Calculated properties

double perovskite strontium aluminum niobate was studied in hybrid DFT (HSE06), where its theoretical bandgap energy equals 4.52 eV.

Within DFT (r2SCAN), thallium(I) difluorophosphate in #80 is found to have a theoretical bandgap energy of 4.95 eV.

Within DFT (r2SCAN), TiCrH$_{3}$ (titanium chromium hydride) in #129 is found to have a theoretical bandgap energy of 0.00 eV.

Within DD-r²SCANH with spin-orbit coupling, Cs$_{3}$BP$_{2}$ in #15 is found to have a theoretical bandgap energy of 3.24 eV.

Br3F in Cm was studied in hybrid DFT (HSE06), where its theoretical bandgap energy equals 2.96 eV.

K2PbCl6 in P-31m was studied in hybrid DFT (HSE06), where its theoretical bandgap energy equals 2.77 eV.

Within DFT-PBEsol, CaMgAu in I4/mmm is found to have a theoretical bandgap energy of 0.00 eV.

Fr$_{2}$NaInI$_{6}$ (francium sodium indium iodide) in #225 was studied in DD-RSH-CAM with spin-orbit coupling, where its theoretical bandgap energy equals 2.41 eV.

Within hybrid DFT (HSE06), strontium metaantimonate in #12 is found to have a theoretical bandgap energy of 3.83 eV. Experiment gives SrSb2O6 (P-31m) a band gap of 5.0 eV (powder, optical).

Within hybrid DFT (HSE06), Ruddlesden-Popper barium orthoplumbate is found to have a theoretical bandgap energy of 2.54 eV. In experiments on it, the band gap is 1.7 eV (tetragonal, powder).

K$_{4}$P$_{3}$H$_{7}$ in #146 was studied in hybrid DFT (HSE06), where its theoretical bandgap energy equals 3.75 eV.

Within hybrid DFT (HSE06), Sc$_{2}$Br$_{5}$Cl in #8 is found to have a theoretical bandgap energy of 4.17 eV.

Within DD-r²SCANH with spin-orbit coupling, tetragonal GeS2 in I-42d is found to have a theoretical bandgap energy of 4.02 eV. Experiment gives GeS2 (amorphous) an optical gap of 3.07 eV (298 K, Tauc gap).

CaIr$_{2}$P$_{2}$ (calcium iridium phosphide) in #154 was studied in hybrid DFT (HSE06), where its theoretical bandgap energy equals 0.75 eV.

KNaTl intermetallic in #63 was studied in DFT (r2SCAN), where its theoretical bandgap energy equals 0.00 eV.

lithium metaborate in #14 was studied in hybrid DFT (HSE06), where its theoretical bandgap energy equals 7.46 eV. When it is measured, the optical gap is 7.56 eV (vacuum-UV transmission cutoff).